{"formula": "Mg2NbO2F3", "sg": "No. 31", "case": "temperature: 300", "xc": "Boltzmann equation in r²SCAN", "κ_l,avg (300 K, phonon BTE, r2SCAN) [W/(m K)]": 11.62, "lattice thermal conductivity along the least conductive direction at room temperature (r2SCAN) [W/(m K)]": 2.62, "κ_L,max/κ_L,min (r2SCAN, 300 K)": 8.2, "mean phonon Γ/ω (r2SCAN, 300 K) [%]": 1.2, "Wigner coherence term as a fraction of the total lattice thermal conductivity at room temperature (r2SCAN, Boltzmann transport) [%]": 2.87}
{"formula": "half-Heusler TiNiSn", "sg": "No. 216", "xc": "Boltzmann equation in r²SCAN", "κ_l,avg (300 K, phonon BTE, r2SCAN) [W/(m K)]": 17.69, "r2SCAN BTE phonon thermal conductivity κ_ph in the direction of poorest heat conduction at room temperature [W/(m K)]": 17.69, "anisotropy factor κ_lat(max)/κ_lat(min) at room temperature from the BTE with the r2SCAN meta-GGA": 1.00, "average relative linewidth ⟨Γ/ω⟩ at room temperature from the r2SCAN phonon Boltzmann equation [%]": 0.60, "Wigner coherence term as a fraction of the total lattice thermal conductivity at room temperature (r2SCAN, Boltzmann transport) [%]": 0.00, "experimental value": "thermal conductivity 9.3 W/(m K) (300 K)"}
{"formula": "K2HgZn2SiTe6", "sg": "C2/c", "case": "temperature: 300", "xc": "Boltzmann equation in r²SCAN", "κ_l,avg (300 K, phonon BTE, r2SCAN) [W/(m K)]": 0.29, "r2SCAN BTE phonon thermal conductivity κ_ph in the direction of poorest heat conduction at room temperature [W/(m K)]": 0.20, "anisotropy factor κ_lat(max)/κ_lat(min) at room temperature from the BTE with the r2SCAN meta-GGA": 1.75, "mean phonon Γ/ω (r2SCAN, 300 K) [%]": 6.7, "off-diagonal share of κ_lat at room temperature with the r2SCAN meta-GGA [%]": 52}
{"formula": "GaAlO3", "sg": "P63/mmc", "case": "temperature: 300, grain: 20", "xc": "Boltzmann equation in r²SCAN", "κ_l,avg (300 K, phonon BTE, r2SCAN) [W/(m K)]": 11.88, "r2SCAN BTE phonon thermal conductivity κ_ph in the direction of poorest heat conduction at room temperature [W/(m K)]": 11.83, "anisotropy factor κ_lat(max)/κ_lat(min) at room temperature from the BTE with the r2SCAN meta-GGA": 1.01, "average relative linewidth ⟨Γ/ω⟩ at room temperature from the r2SCAN phonon Boltzmann equation [%]": 2.19, "Wigner coherence term as a fraction of the total lattice thermal conductivity at room temperature (r2SCAN, Boltzmann transport) [%]": 4.66, "r2SCAN orientationally averaged lattice thermal conductivity κ_lat for 20 nm grains at room temperature [W/(m K)]": 6.4}